The (001) surface of InNiO3 in Pnma (7.6 Å film) was studied in DFT-HSE06, where its ionization potential equals 6.97 eV. Within DFT-HSE06, substitutional niobium on the tungsten site in BaW2O6 in No. 12 (1 in every 8 substituted) (remark: doubtful) is found to have a theoretical largest gap near EF of 2.133 eV. GaAl3BAs5 in No. 44 was studied in DFT-r2SCAN, where its hole effective mass mh* harmonically averaged over directions equals 0.234 mₑ. Within WC, the (110) face of zinc germanium nitride in No. 122 (film 6.4 angstroms in thickness) (remark: doubtful: it includes the strain energy of another functional's geometry) is found to have a surface formation energy of 1.83 J/m². Within PET-OMAD-S (machine-learned potential), the (10-10) surface of CaAuSb in P63mc (16.1 Å film) is found to have a surface formation energy of 0.91 J/m². A (100) film of InGa3 (about 8 Å thick ({110} on the underlying tetragonal axes)) was studied in DFT-HSE06, where its density of states within about 0.2 eV of the Fermi energy equals 0.319 states/eV per atom. NbCrTe5 in P21/m was studied in DFT-r2SCAN, where its longitudinal sound velocity vl (polycrystalline) equals 2.474 km/s, its polycrystalline shear wave velocity equals 1.417 km/s and its Debye temperature ΘD from the average sound velocity equals 152.9 K. Within PET-OMat-S (machine-learned potential), In2AlGaS4 in C2 is found to have a cell volume per atom of 26.3 Å³ per atom. The (0001) face of Pt2ZnGe2 in No. 164 (film 10.3 angstroms in thickness) was studied in DFT-r2SCAN, where its density of states within about 0.2 eV of the Fermi energy equals 0.207 states/eV per atom. Within DFT (LDA), a neutral vacancy on the tin sublattice in SnGe9Si2 in No. 115 (48-atom supercell, elemental reference states) (remark: doubtful: it includes the strain energy of another functional's geometry) is found to have an E_form of 2.34 eV. The (010) face of Mn2TiSe4 in No. 8 (film 5.2 angstroms in thickness) was studied in DFT-r2SCAN, where its total magnetic moment per atom equals 1.43 μB/atom. Within DFT-r2SCAN, V2Ir3Pt3 in No. 187 is found to have an a-axis length of 5.486 Å and a lattice constant c of 4.366 Å. SrMoGeO5 in No. 15 was studied in DFT-r2SCAN, where its theoretical largest gap near EF equals 1.881 eV and its theoretical HOMO-LUMO energy gap ΔEHL equals 0.069 eV. A two-dimensional crystal of Hf3TiTe8 in No. 166 (3 ML) was studied in r²SCAN+D3(BJ), where its theoretical band gap equals 0.00 eV. Within DFT-HSE06, the (11-20) face of NaYTl2Cl6 in No. 148 (film 11.3 angstroms in thickness) is found to have an E_vac − E_CBM of 2.78 eV. The (101) surface of Mg5Ag4Cu in P4/mmm (12.6 Å film) was studied in DFT-PBEsol (remark: doubtful), where its density of states within about 0.2 eV of the Fermi energy equals 0.309 states/eV per atom. Within DFT-HSE06, a neutral Pd vacancy in CdPd3O4 in Pm-3n (32-atom cell) is found to have a density of states within about 0.4 eV of the Fermi energy of 0.189 states/eV per atom. Substitutional platinum on the silicon site in Fe5B2Si in No. 140 (1 in every 4 substituted) was studied in DFT-HSE06, where its density of states within about 0.4 eV of the Fermi energy equals 0.271 states/eV per atom, its spin polarization near the Fermi level equals -23.05 %, its total magnetization of the cell equals 55.31 Bohr magnetons and its largest atomic spin magnetic moment equals 3.079 Bohr magnetons. Within r²SCAN-L, substitutional gallium on the scandium site (site 2 of 2) in Sc2AlN3 in No. 59 (1 in every 16 substituted) (remark: doubtful: it includes the strain energy of another functional's geometry) is found to have an energy of substitution of 3.99 eV. Substitutional arsenic on the tellurium site in Pd7SnP2Te2 in No. 139 (1 in every 4 substituted) was studied in DFT-HSE06 (remark: doubtful: the average over energy may be far from the value at the Fermi level itself, and can even change the other way), where its density of states within about 0.4 eV of the Fermi energy equals 0.296 states/eV per atom. Within DFT-PBEsol, a (101) film of Ta5Nb2 (about 10 Å thick ({710} on the underlying cubic axes), with W for the outermost Ta) is found to have a density of states within about 0.2 eV of the Fermi energy of 1.061 states/eV per atom. Within MS1, the (100) face of AgInBi in No. 71 (film 8.3 angstroms in thickness) (remark: doubtful) is found to have a density of states within about 0.2 eV of the Fermi energy of 0.418 states/eV per atom. Mn2CoO6 in No. 162 was studied in HSE06+D3(BJ) (remark: doubtful), where its total magnetic moment per atom equals 0.56 μB/atom. Pd8Si2S in No. 12 was studied in MACE-MPA-0 (machine-learned potential) (remark: doubtful: it relaxed to a cell whose proportions differ from the given one's by over 8%), where its bulk modulus equals 132 GPa. TaNiCu in P-6m2 was studied in DFT-HSE06 (remark: doubtful: it includes the strain energy of another functional's geometry), where its ΔEf equals -0.02 eV per atom. Within MS-PBEl, RbTlBr3 in No. 148 is found to have a theoretical largest gap near EF of 1.898 eV and a theoretical HOMO-LUMO energy gap ΔEHL of 1.032 eV. Nb3MoN4 in Amm2 was studied in MS2, where its density of states within about 0.4 eV of the Fermi energy equals 0.295 states/eV per atom. Within DFT-PBEsol, the (001) face of Cs2VF4 in No. 139 (film 14.6 angstroms in thickness) (remark: not the ground state; doubtful: the k-mesh, or the interpolation on it, may be too coarse) is found to have a total magnetic moment per atom of 0.42 μB/atom. Rb2PbO3 in No. 62 was studied in DFT-HSE06, where its cell volume per atom equals 20.5 Å³ per atom. In the lab, Rb2PbO3 (Pnma) shows a volume of 20.16 Å³/atom (diffraction). The (0001) surface of Li2ZnSi in P63/mmc (8.1 Å film) was studied in DFT-r2SCAN, where its density of states within about 0.2 eV of the Fermi energy equals 0.097 states/eV per atom. Rb4NiO4 in No. 12 was studied in DFT-PBEsol, where its total magnetic moment per atom equals 0.22 μB/atom. Substitutional zirconium on the indium site (6-fold site) in In3S4 in No. 141 (1 in every 12 substituted) was studied in DFT-r2SCAN (remark: doubtful: it includes the strain energy of another functional's geometry), where its energy of substitution equals -2.30 eV.